Calculated properties

[hybrid DFT (HSE06)] B1 PbSe, ε_[111] = -2.4%, uniaxial: unit cell dimension a = 6.157 Å, volumetric mass density = 8.151 g cm⁻³, average nearest-neighbor distance = 3.078 Å, shortest Pb–neighbor distance in the first coordination shell = 3.078 Å, maximum distance from Pb to its first-shell neighbors = 3.078 Å, mean lateral strain ε_lat = 0.822 %; vs expt.: unstrained PbSe (NaCl type, Fm-3m): density 8.274 g/cm³ (300 K); unstrained PbSe (rock-salt, Fm-3m): a = 6.12 Å (300 K)
[r2SCAN+SOC] HfTaSi2C4 (space group P3m1): electronic DOS in a window of about ±0.2 eV centered on the Fermi energy = 0.243 states/eV per atom
[HISS] LiSbS (space group C2/m, #12), at a pressure of 3 GPa (remark: doubtful): calculated VBM–CBM gap = 0.55 eV
[DFT (r2SCAN)] KHSe (space group R3m, #160): me* = 0.35 m₀
[HSE06+D3(BJ)] hafnium vanadium sulfide (HfV2S6) (space group P-31m, #162): ΔHf = -1.32 eV/atom
[mBEEF] rubidium magnesium silver telluride (RbMgAgTe2) (space group I-4m2, #119): me* = 0.21 m₀
[hybrid DFT (HSE06)] intermetallic Ti2Zn (space group P63/mmc, #194) (remark: doubtful: a missing or small moment may come from starting with too little spin, or none): single-crystal elastic constant C33 = 233.7 GPa, single-crystal elastic constant C44 = 63.00 GPa
[r2SCAN+rVV10] BaGe2I6 (space group R-3m, #166): hole conductivity effective mass (directional harmonic mean) = 1.628 m₀
[DFT (PBEsol)] intermetallic Pd3Ag (space group Cmmm, #65): room-temperature resistivity = 7.1 μΩ·cm
[DFT (PBEsol)] Ca4O3S (space group I-42m, #121), at a pressure of 12 GPa (remark: without LO-TO splitting): highest-frequency Γ mode without LO–TO splitting = 486 cm^-1
[SevenNet-0 (machine-learned potential)] magnesium titanium oxide (Mg6TiO8) (space group Fm-3m, #225), +1.5% [001] uniaxial strain, lateral dimensions fixed (remark: without LO-TO splitting): highest-frequency Γ mode without LO–TO splitting = 609 cm^-1
[optB88-vdW] intermetallic HfIr2Pt (space group Cmmm, #65): calculated VBM–CBM gap = 0.00 eV
[MACE-MPA-0 (machine-learned potential)] PtPdSi (space group P4/nmm): single-crystal elastic constant C11 = 208.9 GPa, single-crystal elastic constant C12 = 176.9 GPa, single-crystal elastic constant C13 = 158.0 GPa, single-crystal elastic constant C33 = 321.1 GPa, single-crystal elastic constant C44 = -29.42 GPa
[DFT (PBEsol)] vacancy-ordered double perovskite Cs2TeBr6 (space group Fm-3m): K0 = 12 GPa; vs expt.: bulk modulus 14 GPa (powder, synchrotron X-ray diffraction to 10.3 GPa in neon)
[MS-PBEl] cesium sodium lanthanum oxide (CsNaLa2O4) (space group P-6m2, #187): me* = 0.68 m₀
[WC] TiGe2C3 (space group P63mc, #186) (remark: doubtful: it includes the strain energy of another functional's geometry): ΔHf = 0.27 eV/atom
[MACE-MPA-0 (machine-learned potential)] CsRbZn2Bi2 (space group P4mm): single-crystal elastic constant C44 = 6.59 GPa, Voigt-Reuss-Hill Poisson ratio ν_VRH = 0.276, vL (polycrystal) = 2.121 km/s, aggregate shear-wave velocity VS = 1.179 km/s, Debye characteristic temperature from elastic data = 118.0 K
[r2SCAN+D3(BJ)] lanthanum yttrium tantalum oxide (LaYTa2O8) (space group P2, #3), -1.2% (001) biaxial strain: calculated VBM–CBM gap = 4.51 eV
[DFT (PBEsol)] cesium tungsten oxide (Cs2WO4) (space group I-42m, #121): calculated direct band gap = 4.358 eV
[DFT-LDA] YZn2Ge (space group Amm2) (remark: doubtful: it includes the strain energy of another functional's geometry): ΔHf = -0.45 eV/atom
[hybrid DFT (HSE06)] Zn2MgSeTe2 (space group P3m1, #156) (remark: doubtful: it includes the strain energy of another functional's geometry): ΔHf = -0.79 eV/atom
[HLE17] magnesium mercury zinc sulfide (Mg2Hg2ZnS5) (space group R3m, #160): me* = 0.24 m₀
[SevenNet-l3i5 (machine-learned potential)] Ti3C2N (space group P-3m1, #164), +2.4% [1-100] uniaxial strain, lateral dimensions fixed: lowest optical phonon frequency at Γ (imaginary shown as negative) = 164.8 cm^-1
[DFT (r2SCAN)] NiCo4Pd (space group P2/m): lowest optical phonon frequency at Γ (imaginary shown as negative) = 94.14 cm^-1